{"compound": "C₁₁H₂₀N₂O₃", "space_group": "P1", "measured": "a = 6.006, b = 6.878, c = 7.972 Å (single crystal, 298 K, single-crystal X-ray diffraction, on the paper's own axes)", "method": "rVV10", "a-axis length [Å]": 5.895, "unit-cell parameter b [Å]": 6.950, "lattice constant c [Å]": 7.651, "theoretical density [g/cm³]": 1.287, "⟨dNN⟩ [Å]": 1.136}
{"compound": "BiSb₃S₃", "space_group": "R3̄m", "system": "+2% biaxial strain parallel to (0001)", "method": "r²SCAN+D3(BJ)", "a-axis length [Å]": 4.143, "lattice constant c [Å]": 76.88, "theoretical density [g/cm³]": 5.844, "⟨dNN⟩ [Å]": 2.798, "shortest center-to-vertex distance in the S coordination polyhedron [Å]": 2.732, "longest S–neighbour distance in the first coordination sphere [Å]": 3.006}
{"compound": "Ca3LaSe4", "space_group": "Cmmm", "method": "r2SCAN", "a-axis length [Å]": 8.483, "unit-cell parameter b [Å]": 11.97, "lattice constant c [Å]": 4.215, "theoretical density [g/cm³]": 4.461, "⟨dNN⟩ [Å]": 2.972}
{"compound": "CCl₃F₃Si", "space_group": "C2/m", "measured": "a = 11.644, b = 9.383, c = 6.227 Å (single crystal, single-crystal X-ray diffraction, on the paper's own axes)", "method": "HSE06+D3", "a-axis length [Å]": 11.88, "unit-cell parameter b [Å]": 9.380, "lattice constant c [Å]": 6.328, "theoretical density [g/cm³]": 1.917, "⟨dNN⟩ [Å]": 1.669, "β (conventional cell) [°]": 92.58}
{"compound": "NaInAs", "space_group": "C2/m", "system": "-0.5% biaxial strain in the (001) plane", "method": "PBEsol", "a-axis length [Å]": 10.82, "unit-cell parameter b [Å]": 4.092, "lattice constant c [Å]": 7.654, "theoretical density [g/cm³]": 4.805, "⟨dNN⟩ [Å]": 2.800, "shortest center-to-vertex distance in the In coordination polyhedron [Å]": 2.700}
{"compound": "BaAg₂Ge₂", "space_group": "I4/mmm", "measured": "a = 4.58, c = 10.69 Å (diffraction)", "method": "r2SCAN", "a-axis length [Å]": 4.627, "lattice constant c [Å]": 10.72, "theoretical density [g/cm³]": 7.211, "⟨dNN⟩ [Å]": 2.792, "shortest center-to-vertex distance in the Ge coordination polyhedron [Å]": 2.510, "longest Ge–neighbour distance in the first coordination sphere [Å]": 2.717}
{"compound": "HfVSe₄", "space_group": "P2₁/m", "system": "FM ordering", "method": "rev-vdW-DF2", "a-axis length [Å]": 8.626, "unit-cell parameter b [Å]": 3.560, "lattice constant c [Å]": 8.772, "theoretical density [g/cm³]": 6.722, "⟨dNN⟩ [Å]": 2.550, "β (conventional cell) [°]": 90.08}
{"compound": "In₂AlN₃", "space_group": "P3m1", "system": "uniaxial strain ε = +1% along [0001]", "method": "r2SCAN", "a-axis length [Å]": 3.381, "lattice constant c [Å]": 16.87, "theoretical density [g/cm³]": 5.941, "⟨dNN⟩ [Å]": 2.021, "shortest center-to-vertex distance in the N coordination polyhedron [Å]": 1.868, "longest N–neighbour distance in the first coordination sphere [Å]": 2.201}
{"compound": "PbO2", "space_group": "Fm-3m", "system": "at 3 GPa", "measured": "PbO2 (P42/mnm) at ambient pressure: density = 9.37 g/cm³ (298 K); PbO2 (fluorite, Fm-3m) at ambient pressure: a = 5.349 Å", "method": "r2SCAN", "a-axis length [Å]": 5.299, "theoretical density [g/cm³]": 10.68, "⟨dNN⟩ [Å]": 2.294, "shortest center-to-vertex distance in the O coordination polyhedron [Å]": 2.294, "longest O–neighbour distance in the first coordination sphere [Å]": 2.294, "volumetric change [%]": -1.748}
{"compound": "CdZn₂SeTe₂", "space_group": "P3m1", "system": "uniaxial strain ε = +1.5% along [112̄0]", "method": "HSE06", "a-axis length [Å]": 4.329, "lattice constant c [Å]": 10.68, "theoretical density [g/cm³]": 5.474, "⟨dNN⟩ [Å]": 2.627, "shortest center-to-vertex distance in the Se coordination polyhedron [Å]": 2.584, "longest Se–neighbour distance in the first coordination sphere [Å]": 2.650}
{"compound": "CaNiN", "space_group": "P4/mmm", "system": "+1.6% uniaxial strain along [001]", "method": "r2SCAN", "a-axis length [Å]": 3.557, "lattice constant c [Å]": 3.569, "theoretical density [g/cm³]": 4.148, "⟨dNN⟩ [Å]": 2.028, "shortest center-to-vertex distance in the Ca coordination polyhedron [Å]": 2.515, "longest Ca–neighbour distance in the first coordination sphere [Å]": 2.515}
{"compound": "Pt₉LiAg₂", "space_group": "P3̄m1", "system": "+0.8% biaxial strain parallel to (0001)", "method": "r2SCAN", "a-axis length [Å]": 5.606, "lattice constant c [Å]": 6.779, "theoretical density [g/cm³]": 17.81, "⟨dNN⟩ [Å]": 2.748, "shortest center-to-vertex distance in the Pt coordination polyhedron [Å]": 2.731, "longest Pt–neighbour distance in the first coordination sphere [Å]": 2.844}
{"compound": "NbW₅Mo", "space_group": "Fmm2", "system": "+2.25% biaxial strain parallel to (001)", "method": "r2SCAN", "a-axis length [Å]": 3.249, "unit-cell parameter b [Å]": 4.599, "lattice constant c [Å]": 30.97, "theoretical density [g/cm³]": 15.90, "⟨dNN⟩ [Å]": 2.731, "shortest center-to-vertex distance in the W coordination polyhedron [Å]": 2.714}
{"compound": "Nb₂MoWPt₂Al₁₀", "space_group": "Fmm2", "system": "at p = 7.5 GPa", "method": "r2SCAN", "a-axis length [Å]": 7.314, "unit-cell parameter b [Å]": 7.460, "lattice constant c [Å]": 17.16, "theoretical density [g/cm³]": 7.984, "⟨dNN⟩ [Å]": 2.618, "shortest center-to-vertex distance in the W coordination polyhedron [Å]": 2.624}
{"compound": "HfSnSe₂Te₂", "space_group": "C2/m", "method": "rev-vdW-DF2", "a-axis length [Å]": 14.38, "unit-cell parameter b [Å]": 3.853, "lattice constant c [Å]": 7.179, "theoretical density [g/cm³]": 6.841, "⟨dNN⟩ [Å]": 2.800, "β (conventional cell) [°]": 119.9}
{"compound": "In4AlP4Sb", "space_group": "Imm2", "system": "at 1 GPa", "method": "r2SCAN", "a-axis length [Å]": 4.182, "unit-cell parameter b [Å]": 4.183, "lattice constant c [Å]": 29.53, "theoretical density [g/cm³]": 4.705, "⟨dNN⟩ [Å]": 2.530, "shortest center-to-vertex distance in the Sb coordination polyhedron [Å]": 2.746}